Calculated properties

Q: What does DFT (PBEsol) give for hexagonal chromium heminitride (-0.75% (0001) biaxial strain)?
A: The length of lattice vector a is 4.682 angstrom, the unit-cell parameter c is 4.397 angstrom, the calculated density is 7.040 g/cc, the average nearest-neighbour interatomic distance is 1.896 angstrom, the shortest N–neighbor distance in the first coordination shell is 1.890 angstrom and the maximum distance from N to its first-shell neighbors is 1.916 angstrom.
In experiments on unstrained Cr2N (hexagonal, P-31m), a = 4.795, c = 4.469 Å and the density is 6.51 g/cm³ (theoretical density).

Task: estimate the HSE06@PBE result for a 2D sheet of BiGeSbSe4 (remark: doubtful).
Answer: electron affinity χ 4.72 eV

Q: What does LDA (VWN) give for c-boron nitride?
A: The theoretical minimum direct band gap is 8.678 eV.
Measurements on BN (hexagonal (layered), P63/mmc) find a smallest direct gap of 6.42 eV (film, 300 K, photocurrent excitation spectroscopy).

Task: estimate the DFT (PBEsol) result for yttrium monoaluminate in R-3c.
Answer: calculated density 5.417 g/cc, average nearest-neighbour interatomic distance 1.956 angstrom, length of lattice vector a 5.257 angstrom, unit-cell parameter c 12.60 angstrom and average distance from the Y site to its 3 nearest neighbors 2.230 angstrom
Measurements on YAlO3 (orthorhombic perovskite, Pnma) find a density of 5.35 g/cm³.

Task: estimate the DFT (PBEsol) result for CoFe2Ni4Pd in Pmmm (uniaxial strain ∥ [010]: -1.5%).
Answer: length of lattice vector a 3.545 angstrom, b 3.551 angstrom, unit-cell parameter c 7.088 angstrom, calculated density 9.525 g/cc, average nearest-neighbour interatomic distance 2.476 angstrom and shortest Ni–neighbor distance in the first coordination shell 2.463 angstrom

Q: What does DFT (PBEsol) give for SbO2 in Fm-3m (remark: doubtful)?
A: The heat of formation is -1.03 eV per atom.
When Sb2O4 (orthorhombic, Pna21) is measured, the formation enthalpy is -214 kcal/mol (298 K).

Q: What does DFT (PBE) give for AsCl2NaSr2 in P-6m2 (remark: doubtful: the gap is so narrow that the bands may be inverted)?
A: The hole eff. mass (directional harmonic avg.) is 0.806 mₑ.

Task: estimate the MACE-MPA-0+D3(BJ) (machine-learned potential) result for Cu2ScAlO4 in C2/m.
Answer: heat of formation -2.32 eV per atom

Task: estimate the Vashishta (force field) result for 4H-carborundum (uniaxial strain ∥ [1-100]: +1.6%).
Answer: cell volume per atom 10.4 A^3/atom
When unstrained SiC (51-layer polytype, R3m) is measured, the volume is 10.34 Å³/atom (diffraction).

Task: estimate the WC result for HgY in Pm-3m.
Answer: cell volume per atom 24.7 A^3/atom
In experiments on it, the volume is 24.92 Å³/atom (diffraction).

Q: What does DFT (PBE) give for AlGa5N5Sb in Cm?
A: The cell volume per atom is 14.5 A^3/atom.

Q: What does DFT (PBEsol) give for Bi2TeO6 in Cmce?
A: The hole eff. mass (directional harmonic avg.) is 2.429 mₑ.